DFT results

With DFT (r2SCAN), we obtain for a (001)-oriented surface of Ca3Ni2Ga9 (space group Immm) (nonmagnetic calculation) a specific surface energy of 1.0 J/m².

With r2SCAN+rVV10, we obtain for a (11-21)-oriented surface of MgAu2Ga (space group P6_3/mmc) a specific surface energy of 1.3 J/m².

With r2SCANh, we obtain for Mg8Ga16Si7CAs32 (space group I-42m) a computed band gap E_g of 1.6 eV.

With DFT (r2SCAN), we obtain for NaTaN2 (space group I-42d) a magnetic moment per atom of 0.0 μ_B/atom.

With r2SCAN+rVV10, we obtain for the (21-30) surface of Hf2TaMn3 (space group P63/mmc) a work function φ of 4.0 eV.

Calculations on a (10-10)-oriented surface of Sc5Te3 (space group P6_3/mcm) with r2SCAN+rVV10 yield a specific surface energy of 0.8 J/m².

With DFT (r2SCAN), we obtain for ordered Hf0.5Zr0.5C (space group P4/mmm) a CO adsorption energy (r2SCAN) of -1.55 eV.

With r2SCAN+rVV10, we obtain for Li2BaS2 (space group I4/mmm) a density of 3.57 g cm⁻³, a formation energy ΔE_cp relative to the most competing phases of 14 meV per atom and a cohesive energy E_c of 4.20 eV/atom.

Calculations on zinc-blende InSb (space group F-43m) with DFT (r2SCAN) yield a density of 5.58 g cm⁻³, a formation energy ΔE_cp relative to the most competing phases of -233 meV per atom and a cohesive energy E_c of 2.72 eV/atom. Experiment gives it a density of 5.78 g/cm³ (300 K) and a cohesive energy of 542 kJ/mol (heats of formation).

Calculations on ZrCuSi2 (space group P4/nmm) with DFT (r2SCAN) yield a magnetic moment per atom of 0.0 μ_B/atom.

Calculations on interstitial Cl in cubic NiP2 (space group Pa-3) with DFT (r2SCAN) yield a change in total cell magnetisation on addition of one chlorine atom of 0.00 Bohr magnetons.

Calculations on a K interstitial (K_i) in scrutinyite-type SnO2 with a hydrogen-like model (on r2SCAN's band mass) (remark: a hydrogen-like estimate) yield a depth of the donor charge transition level from the CBM of 0.02 eV and a min(E_T − E_V, E_C − E_T) for the deepest defect level of 0.02 eV.

Calculations on a (110)-oriented surface of HfNbC2 (space group P4/mmm) with DFT (r2SCAN) yield a specific surface energy of 1.6 J/m².

With DFT (r2SCAN), we obtain for the (100) surface of Sc2Ta3Ge4 (space group Pnma) a specific surface energy of 2.0 J/m².

With r2SCAN+rVV10, we obtain for kesterite Cu2ZnSnS4 a cell volume per atom of 20 Å³/atom. Experiment gives it a volume of 20.02 Å³/atom (293 K, diffraction).

Calculations on 1T''-NbTe2 with optB86b-vdW yield a density of 7.36 g cm⁻³, a formation energy ΔE_cp relative to the most competing phases of -52 meV per atom and a density of states at the Fermi level of 0.40 per eV per atom. In the lab, it shows a density of 7.37 g/cm³ (monoclinic, distorted octahedral).

With DFT (r2SCAN), we obtain for dilute-limit Al incorporation in Cr3Si4 (space group I4/mmm) a solution energy of Al on the Si site of -0.14 eV, a solution energy of Al on the Si site at saturation of 0.17 eV and a change in supercell volume on replacing one silicon atom with aluminum of 2.1 Å3.

Calculations on RbNaCdO2 (space group C2/c) with r2SCAN+rVV10 yield a formation energy from the elements of -1.3 eV/atom.

With r2SCAN+rVV10, we obtain for Sr2BiFeSe5 (space group Pnma) a bulk modulus of 39 GPa.

With r2SCANh, we obtain for Sc2(CN2)3 (space group R-3c) a magnetic moment per atom of 0.0 μ_B/atom.

Calculations on La4Ir (space group I41/amd) with DFT (r2SCAN) yield a cell volume per atom of 35 Å³/atom.

With DFT (r2SCAN), we obtain for a (11-20)-oriented surface of ordered Mg0.75Zn0.25S (space group P3m1) an ionization energy of 6.5 eV.

With r2SCANh, we obtain for ScInO3 (space group R-3) a magnetic moment per atom of 0.0 μ_B/atom.

With DFT (r2SCAN), we obtain for NbFeSb (space group F-43m) (elements: Fe and Nb) a formation energy E_f of the most favorable Fe–Nb swap defect of 4.01 eV.